When YBeBO4 (I-4) is calculated with r2SCAN meta-GGA, the modulus of rigidity (G) is 92 GPa and the modulus of elasticity is 234 GPa. We ran r2SCAN meta-GGA on NbC8 (P6/mmm) and found that its modulus of rigidity (G) is 139 GPa and its modulus of elasticity is 343 GPa. When TeO3 (C2/c) is calculated with r2SCAN meta-GGA, the modulus of rigidity (G) is 26 GPa and the modulus of elasticity is 69 GPa. When ordered Hg0.25Zn0.75Se0.75S0.25 (R3m) is calculated with r2SCAN meta-GGA, the modulus of rigidity (G) is 25 GPa and the modulus of elasticity is 66 GPa. We ran r2SCAN meta-GGA on forsterite (Mg2SiO4) (Pnma) and found that its modulus of rigidity (G) is 84 GPa and its modulus of elasticity is 208 GPa. When Mg2SiO4 (Pnma) is measured, the shear modulus is 81 GPa (olivine, 298 K) and the Young's modulus is 201 GPa (orthorhombic, polycrystal, 293 K, isotropic average from single-crystal data). We ran GGA-PBEsol on SrCo2P2 (I4/mmm) and found that its modulus of rigidity (G) is 47 GPa and its modulus of elasticity is 120 GPa. We ran r2SCAN meta-GGA on LiBH4 (P42/n) and found that its modulus of rigidity (G) is 7 GPa and its modulus of elasticity is 19 GPa. When Fe5Co2Al7 (P4/mmm) is calculated with r2SCAN meta-GGA, the modulus of rigidity (G) is 101 GPa and the modulus of elasticity is 245 GPa. We ran r2SCAN+rVV10 on LiCuIn2Te4 (P2221) and found that its modulus of rigidity (G) is 16 GPa and its modulus of elasticity is 42 GPa. When Sr3PbS (Cmcm) is calculated with r2SCAN meta-GGA, the modulus of rigidity (G) is 19 GPa and the modulus of elasticity is 48 GPa. We ran r2SCAN meta-GGA on MnCoIrSi (C2) and found that its modulus of rigidity (G) is 76 GPa and its modulus of elasticity is 202 GPa. We ran r2SCAN+U on Fe9O10 (P-1) and found that its modulus of rigidity (G) is 65 GPa and its modulus of elasticity is 172 GPa. We ran r2SCAN meta-GGA on FeRhAl2 (P4/mmm) and found that its modulus of rigidity (G) is 85 GPa and its modulus of elasticity is 218 GPa. We ran r2SCAN+rVV10 on K3PtI (P-6m2) and found that its modulus of rigidity (G) is 5 GPa and its modulus of elasticity is 13 GPa. When Nb2MnH2 (P-3) is calculated with r2SCAN+rVV10, the modulus of rigidity (G) is 47 GPa and the modulus of elasticity is 127 GPa. When Ba4SrO5 (I4/m) is calculated with r2SCAN meta-GGA, the modulus of rigidity (G) is 40 GPa and the modulus of elasticity is 102 GPa. We ran r2SCAN meta-GGA on CsFeSe2 (C2/c) and found that its modulus of rigidity (G) is 7 GPa and its modulus of elasticity is 17 GPa. When Mn3ReO8 (P-3m1) is calculated with r2SCAN meta-GGA, the modulus of rigidity (G) is 75 GPa and the modulus of elasticity is 189 GPa. We ran r2SCAN meta-GGA on NbC (P6_3/mmc) (spin polarisation off) and found that its modulus of rigidity (G) is 204 GPa and its modulus of elasticity is 502 GPa. Experimentally, NbC (Fm-3m) has a Young's modulus of 429 GPa (polycrystal, 300 K, nanoindentation). Experimentally, NbC (cubic, Fm-3m) has a shear modulus of 200 GPa (293 K). We ran r2SCAN meta-GGA on Mn2Pd9Cd (P4/mmm) and found that its modulus of rigidity (G) is 49 GPa and its modulus of elasticity is 134 GPa. When Ti2SiO6 (P-31m) is calculated with r2SCAN meta-GGA, the modulus of rigidity (G) is 164 GPa and the modulus of elasticity is 409 GPa. We ran r2SCAN meta-GGA on Ca2TaCrC2N2 (P6_3/mmc) and found that its modulus of rigidity (G) is 127 GPa and its modulus of elasticity is 308 GPa. We ran r2SCAN meta-GGA on Fe2Pd6B (Fm-3m) and found that its modulus of rigidity (G) is 57 GPa and its modulus of elasticity is 155 GPa. When Zr3RuB4 (Pmmm) is calculated with r2SCAN meta-GGA, the modulus of rigidity (G) is 167 GPa and the modulus of elasticity is 401 GPa. When InTi3S6 (P-31m) is calculated with r2SCAN meta-GGA, the modulus of rigidity (G) is 20 GPa and the modulus of elasticity is 49 GPa. When TlPm4Se3 (I4/mmm) is calculated with r2SCAN+rVV10, the modulus of rigidity (G) is 41.4 GPa and the modulus of elasticity is 105 GPa. When LaFeSi2 (Cmcm) is calculated with r2SCAN meta-GGA, the modulus of rigidity (G) is 68 GPa and the modulus of elasticity is 165 GPa. We ran r2SCAN meta-GGA on CrGa (Pnma) and found that its modulus of rigidity (G) is 42 GPa and its modulus of elasticity is 110 GPa. When Sr2Mn2O5 (Pbam) is calculated with r2SCAN+U, the modulus of rigidity (G) is 81 GPa and the modulus of elasticity is 199 GPa. When AlV8N9 (R-3m) is calculated with r2SCAN meta-GGA, the modulus of rigidity (G) is 274.2 GPa and the modulus of elasticity is 651 GPa. When SrO2 (P1) is calculated with r2SCAN meta-GGA, the modulus of rigidity (G) is 35 GPa and the modulus of elasticity is 90 GPa. We ran r2SCAN meta-GGA on LiTi2VS4 (P-3m1) and found that its modulus of rigidity (G) is 54 GPa and its modulus of elasticity is 129 GPa.